Calculated properties

| Formula | Space group | Case | Theory | Remark | Result | lab value |
|---|---|---|---|---|---|---|
| Mg2Zn2GeSi2As6S | P1 | - | r2SCANh | - | enthalpy of formation -0.49 eV atom⁻¹ | - |
| CsCl-type NiIn | - | - | DFT-r2SCAN | - | bulk modulus 137 GPa | - |
| Fe4Ge | I4/m | - | DFT-r2SCAN | - | cell volume per atom 12.2 A^3/atom | - |
| MgCo2ZnIn4 | Pnnm | - | DFT-r2SCAN | the magnetic order is undecided | maximum on-site magnetic moment 0.18 μB; J_s 0.02 T; absolute DOS spin polarization at E_F 28 %; energy by which FM order is favored over the best competing order 1.5 meV per magnetic atom | - |
| AgPdCrO4 | Pnma | - | r2SCAN+U | - | cell volume per atom 10.8 A^3/atom | - |
| VFeCo4Ga2 | I4_1/amd | - | DFT-r2SCAN | - | cell volume per atom 11.6 A^3/atom | - |
| Zn12GaAl3Sb8Te10 | P21 | - | r2SCAN+rVV10 | - | cell volume per atom 28.7 A^3/atom | - |
| Ag3AsS4 | I-42m | - | DFT-HSE06 | - | enthalpy of formation -0.16 eV atom⁻¹ | - |
| Be2Si3C4 | P-4m2 | - | DFT-r2SCAN | - | enthalpy of formation -0.16 eV atom⁻¹ | - |
| TlNi3ScHf3Te8 | P3m1 | - | HSE06+D3 | without scattering by electrons | Tr(κ_L)/3 of the isotope-pure crystal at 300 K from the phonon Boltzmann equation with HSE06 3.30 W/(m K) | - |
| CsRbK2Pd2P4 | Amm2 | - | r2SCAN+rVV10 | - | cell volume per atom 27.0 A^3/atom | - |
| BiCd2SbI4 | R3m | temperature: 600, bands: hse06, carriers: electrons, doping: 19 | phonons at Γ and the response to a field (r2SCAN+rVV10) | - | static dielectric constant used in AMSET 11.2; effective polar-optical-phonon (POP) energy 14 meV | - |
| La4Se3O7 | P-1 | temperature: 300 | Boltzmann equation in PET-MAD, on a structure that the potential relaxed and DFT didn't | - | wave-like tunneling fraction of κ_L at 300 K from the Boltzmann transport equation with a machine learning potential 33.71 %; fraction of the scattering of heat-carrying phonons arising from four-phonon (4ph) processes at 300 K in a Boltzmann transport calculation with a machine learning interatomic potential (MLIP) 13.4 %; Λ at κ_cum/κ_L = 0.5 (MLP-based phonon BTE, 300 K) 6.0 nm; a-axis lattice thermal conductivity at 300 K (BTE, machine-learned potential) 1.51 W/(m K); bb component of the lattice thermal conductivity tensor at 300 K (BTE with MLIP force constants) 1.69 W/(m K); lattice thermal conductivity along the c axis at 300 K (BTE, MLIP) 0.72 W/(m K) | - |
| CaRu2O6 | P-31m | - | DFT-r2SCAN | without scattering by spins | aa component of the lattice thermal conductivity tensor at 300 K (BTE with r2SCAN force constants) 10.54 W/(m K); b-axis lattice thermal conductivity at 300 K from the Boltzmann transport equation with r2SCAN 10.54 W/(m K); lattice thermal conductivity along the c axis at 300 K (BTE, r2SCAN) 4.73 W/(m K); average LTC at 300 K excluding isotope scattering, from r2SCAN Boltzmann transport calculations 8.76 W/(m K); largest principal value of the r2SCAN BTE lattice thermal conductivity tensor at 300 K 10.54 W/(m K) | - |
| K6MgCl8 | P63/mmc | - | DD-RSH-CAM | - | calculated bandgap 8.91 eV | - |
| CdZn3Ni4Pd2Pt2O16 | C2 | - | r2SCAN+U | - | bulk modulus 179 GPa | - |
| TiNb3Te3I5 | Cm | - | r2SCAN+rVV10 | - | cell volume per atom 29.2 A^3/atom | - |
| SiO2 | P4_122 | - | DFT-r2SCAN | - | cell volume per atom 14.3 A^3/atom | SiO2 (P3121): volume = 12.62 Å³/atom (diffraction) |
| MnPtO4 | P21212 | - | r2SCAN+U | - | enthalpy of formation -1.25 eV atom⁻¹ | - |
| BaThIr2Si6 | P4mm | - | Meep, on r2SCAN | - | image contrast of the mask's dense lines 93.6 %; mask-induced best-focus difference between two pitches 7.6 nm | - |
| NiCo2Se4 | Fd-3m | spin-orbit: if heavy | DFT-r2SCAN | - | 300 K resistivity of 8-nm-wide square nanowires from r2SCAN, corrected for spin-orbit interaction where applicable 69.3 uOhm cm | - |
| Cs6Cr7Te10 | Amm2 | temperature: 300 | DFT-r2SCAN | - | fractional four-phonon contribution to the inverse lifetime of heat-carrying phonons at 300 K from Boltzmann transport theory at the r2SCAN level 15.6 %; phonon MFP at 50% of cumulative κ_L at 300 K from the Boltzmann transport equation with r2SCAN 9.5 nm | - |
| Te9S | P3_121 | temperature: 300 | r2SCAN+rVV10 | - | average LTC at 300 K excluding isotope scattering, from r2SCAN Boltzmann transport calculations 1.07 W/(m K); fractional four-phonon contribution to the inverse lifetime of heat-carrying phonons at 300 K from Boltzmann transport theory at the r2SCAN level 8.0 %; phonon MFP at 50% of cumulative κ_L at 300 K from the Boltzmann transport equation with r2SCAN 20.5 nm | - |
| alpha-CaSiN2 | - | - | DFT-r2SCAN | - | enthalpy of formation -1.43 eV atom⁻¹ | - |
| MgS2 | Pa-3 | temperature: 300 | DFT-r2SCAN | - | lattice thermal conductivity along the c axis at 300 K (BTE, r2SCAN) 11.44 W/(m K) | - |
| Tl3Ge3S2 | P-3m1 | - | r2SCAN+rVV10 | - | modulus of rigidity 19 GPa; elastic modulus 47 GPa | - |
| Zr2S3 | R-3m | - | r2SCAN+rVV10 | - | calculated bandgap 0.00 eV | - |
| CsZn2GeP3 | Ama2 | temperature: 300 | Boltzmann equation in the hybrid HSE06 | - | orientationally averaged κ_ph at T = 300 K from the BTE with HSE06 force constants 2.97 W/(m K); phonon thermal conductivity κ_ph in the direction where it is lowest, from the Boltzmann equation with HSE06 at 300 K 2.77 W/(m K); ratio of maximum to minimum directional lattice thermal conductivity at 300 K from the Boltzmann transport equation with HSE06 1.14; HSE06 average phonon linewidth-to-frequency ratio at 300 K 1.4 %; coherence fraction κ_C/κ_L at 300 K (HSE06, BTE) 4.90 % | - |
| Sr2Y2N3 | R-3m | - | DFT-r2SCAN | - | cell volume per atom 20.0 A^3/atom | - |
| PbBi4Nb2O11Te | Pmc2_1 | - | DFT-r2SCAN | - | magnetic moment 0.00 μ_B/atom | - |
| Ir2Ga3 | P-3m1 | - | DFT-r2SCAN | - | magnetic moment 0.00 μ_B/atom | - |
| ErMn4Fe2Sn6 | Cmm2 | (111) surface | DFT-r2SCAN | - | γ_surf 1.00 J m⁻² | - |